Simulation summary

compound & space group & case & method & volume [Å3/atom] & expt. \\
\hline
ZrCo5Si3 & P63/m & - & DFT (r2SCAN) & 12.0 & - \\
Y2CoSn6 & Cmmm & - & DFT (r2SCAN) & 24.1 & - \\
hexagonal Sc2BiSe & P6_3/mmc, no. 194 & - & DFT (r2SCAN) & 23.6 & - \\
chalcopyrite cadmium germanium arsenide & - & - & r2SCAN+rVV10 & 24.9 & - \\
Lu7Bi8ZrO32 & I222 & - & B3LYP & 12.9 & - \\
orthorhombic Sc3NiSi2 & Pnma, no. 62 & - & DFT (r2SCAN) & 18.1 & - \\
SrCu2Sb2 & P4/nmm & - & DFT (r2SCAN) & 22.4 & - \\
HfZr5C2N4 & C2/m & no spin & DFT (r2SCAN) & 12.3 & - \\
tetragonal SLAO (SrLaAlO4) & I4mm, no. 107 & - & hybrid DFT (HSE06) & 12.6 & - \\
cubic BaMoO3 & - & - & DFT (PBEsol) & 12.9 & - \\
orthorhombic BaNi2Si & Pmmn, no. 59 & - & DFT (r2SCAN) & 19.8 & - \\
triclinic Ta8Nb3W2 & P-1, no. 2 & - & DFT (r2SCAN) & 17.6 & - \\
Cs24Cr7VO28 & P1 & - & hybrid DFT (HSE06) & 24.0 & - \\
hexagonal Co2Al5 & P6_3/mmc, no. 194 & - & revTPSS & 13.4 & volume = 13.67 Å³/atom (diffraction) \\
cubic ZrTa3N6 & Ia-3, no. 206 & - & DFT (r2SCAN) & 11.9 & - \\
orthorhombic Lu7Ru2Te2 & Imm2, no. 44 & - & DFT (r2SCAN) & 24.8 & - \\
tetragonal TiZnAl2 & P4/mmm, no. 123 & - & r2SCAN+rVV10 & 14.9 & - \\
monoclinic Ni3Bi2S2 & C2/m, no. 12 & - & DFT (r2SCAN) & 18.4 & volume = 18.28 Å³/atom (diffraction) \\
Ra2Nb2O7 & Cmcm & - & hybrid DFT (HSE06) & 15.1 & - \\
α-zinc pyrovanadate & - & - & r2SCAN+rVV10 & 12.8 & Zn2V2O7 (C2/m): volume = 12.71 Å³/atom (diffraction) \\
orthorhombic ordered Hf0.5Zr0.5CuGa & Pmc2_1, no. 26 & - & DFT (r2SCAN) & 16.1 & - \\
orthorhombic Sc6CoCu5 & Immm, no. 71 & - & r2SCAN+rVV10 & 16.6 & - \\
monoclinic scandium niobate (ScNbO4) & C2/c, no. 15 & - & hybrid DFT (HSE06) & 10.9 & - \\
In24HfAs7Se24 & P1 & - & r2SCAN+rVV10 & 29.2 & - \\